| formula | space group | method | bulk modulus K [GPa] | observed |
|---|---|---|---|---|
| monoclinic In4P3As | Cm | GGA-PBEsol | 64 | - |
| tetragonal MnFePtNi | P4mm | MACE-MPA-0 (machine-learned potential) | 178 | - |
| graphite (C) | P6_3/mmc | GFN1-xTB (tight binding) | 181 | bulk modulus = 33 GPa (graphite, 298 K) |
| rhombohedral CaPd2ZrSn2 | R3m | SevenNet-l3i5 (machine-learned potential) | 78 | - |
| CdZnTe2 | P3m1 | PET-OMAD-S (machine-learned potential) | 43 | - |
| monoclinic CoNiCu | C2 | EAM (force field) | 162 | - |
| TaVMo2P4 | Pmm2 | PET-OMat-S (machine-learned potential) | 191 | - |
| cubic SnGe | F-43m | r²SCAN | 56 | - |
| tetragonal Sr2HfSnO6 | P4/m | GGA-PBEsol | 161 | - |
| beta-MoSi2 | P6_222 | r²SCAN | 222 | MoSi2 (tetragonal, I4/mmm): bulk modulus = 193.5 GPa (about 96% dense, 6.041 g/cc) |
| AlB2-type WB2 | - | GGA-PBEsol | 341 | WB2 (P63/mmc): bulk modulus = 349 GPa (powder, ultrasonic) |
| rhombohedral GeSi4C5 | R3m | PET-OMat-S (machine-learned potential) | 200 | - |
| LuGaPb | Imma | MACE-MPA-0 (machine-learned potential) | 38 | - |
| monoclinic InSe | - | PET-OMAD-S+D3(BJ) (machine-learned potential) | 49 | bulk modulus = 44 GPa (equation-of-state fit) |
| IrCoNiSi6 | I4mm | MACE-MPA-0 (machine-learned potential) | 176 | - |
| trigonal HfTa2CN2 | P3m1 | SevenNet-0 (machine-learned potential) | 301 | - |